1. wurtzite HgTe (P63mc), +1.5% biaxial strain in the (11-20) plane: DFT-LDA lattice constant a 4.591 Å, lattice constant c 7.594 Å, density 7.985 g/cm³, mean distance to the nearest neighbour 2.805 Å, shortest distance from Hg to its first shell of neighbours 2.805 Å, longest distance from Hg to its first shell of neighbours 2.819 Å; vs experimental value: unstrained HgTe (zincblende, F-43m): density 8.12 g/cm³ (calculated from unit cell)
2. AuPd3Sn2 (P-3m1), under uniaxial strain of -2% in the [1-100] direction: DFT (PBEsol) lattice constant a 4.492 Å, lattice constant c 5.727 Å, density 12.31 g/cm³, mean distance to the nearest neighbour 2.704 Å, shortest distance from Sn to its first shell of neighbours 2.632 Å, longest distance from Sn to its first shell of neighbours 3.135 Å
3. AlCuTi2 (P4/mmm), +0.5% (001) biaxial strain: r2SCAN meta-GGA lattice constant a 2.831 Å, lattice constant c 15.10 Å, density 5.112 g/cm³, mean distance to the nearest neighbour 2.732 Å, shortest distance from Cu to its first shell of neighbours 2.676 Å, longest distance from Cu to its first shell of neighbours 2.831 Å
4. NbO4Sc (P-4m2): DFT (PBE) lattice constant a 3.516 Å, lattice constant c 5.266 Å, density 5.149 g/cm³, mean distance to the nearest neighbour 2.015 Å, shortest distance from O to its first shell of neighbours 1.974 Å, longest distance from O to its first shell of neighbours 2.056 Å
5. AsBaPPd2 (P4/mmm), +2% (001) biaxial strain: DFT (PBEsol) lattice constant a 4.350 Å, density 7.151 g/cm³, mean distance to the nearest neighbour 2.668 Å, shortest distance from As to its first shell of neighbours 2.549 Å, longest distance from As to its first shell of neighbours 2.659 Å, strain normal to the (001) plane -2.083 %
6. sulvanite Cu3S4Ta: DFT (PBE) lattice constant a 5.556 Å, density 4.840 g/cm³, mean distance to the nearest neighbour 2.341 Å; vs experimental value: a = 5.514 Å (powder)
7. ordered InP0.5Sb0.5 (P-4m2): DFT (PBE) lattice constant a 4.445 Å, lattice constant c 6.315 Å, density 5.088 g/cm³, mean distance to the nearest neighbour 2.684 Å
8. BaO6SnSrZr (F-43m): DFT (PBEsol) lattice constant a 8.248 Å, density 6.283 g/cm³, mean distance to the nearest neighbour 2.228 Å
9. ordered Ge0.5Si0.5O2 (P2): r2SCAN meta-GGA lattice constant a 5.529 Å, lattice constant b 4.951 Å, lattice constant c 8.592 Å, density 3.489 g/cm³, mean distance to the nearest neighbour 1.651 Å, β of the conventional cell 90.07 °
10. BaO6PbZr2 (I4mm): DFT (PBEsol) lattice constant a 5.891 Å, lattice constant c 8.422 Å, density 7.078 g/cm³, mean distance to the nearest neighbour 2.184 Å, shortest distance from Ba to its first shell of neighbours 2.863 Å, longest distance from Ba to its first shell of neighbours 3.075 Å
11. Sc2Fe3Si (P63/mmc): DFT (PBE) lattice constant a 4.986 Å, lattice constant c 7.877 Å; vs experimental value: a = 4.962, c = 8.079 Å (Mg2Cu3Si type, X-ray diffraction)
12. ordered In0.5Ga0.5N (P3m1), -1.2% (0001) biaxial strain: DFT (PBEsol) lattice constant a 3.314 Å, lattice constant c 11.08 Å, density 6.698 g/cm³, mean distance to the nearest neighbour 2.002 Å, shortest distance from Ga to its first shell of neighbours 1.919 Å, longest distance from Ga to its first shell of neighbours 2.006 Å
13. AlH6NbZr2 (Amm2), 1.5 GPa: rVV10 lattice constant a 5.940 Å, lattice constant b 3.070 Å, lattice constant c 11.16 Å, density 5.030 g/cm³, mean distance to the nearest neighbour 1.978 Å
14. HgZn2SeTe2 (P3m1): DFT (PBEsol) lattice constant a 4.293 Å, lattice constant c 10.59 Å, density 6.537 g/cm³, mean distance to the nearest neighbour 2.578 Å
15. CuS3Ta (Pnma), -2% (001) biaxial strain: DFT (PBEsol) lattice constant a 9.202 Å, lattice constant b 3.404 Å, lattice constant c 11.90 Å, density 6.068 g/cm³, mean distance to the nearest neighbour 2.263 Å, shortest distance from Ta to its first shell of neighbours 2.300 Å; vs experimental value: CuS3Ta (Pnma): a = 9.49, b = 3.53, c = 11.82 Å (diffraction, on the paper's own axes)
16. AsIZn2 (R3m), -1% (0001) biaxial strain: DFT (PBEsol) lattice constant a 4.115 Å, lattice constant c 21.59 Å, density 5.234 g/cm³, mean distance to the nearest neighbour 2.459 Å, shortest distance from As to its first shell of neighbours 2.345 Å, longest distance from As to its first shell of neighbours 2.377 Å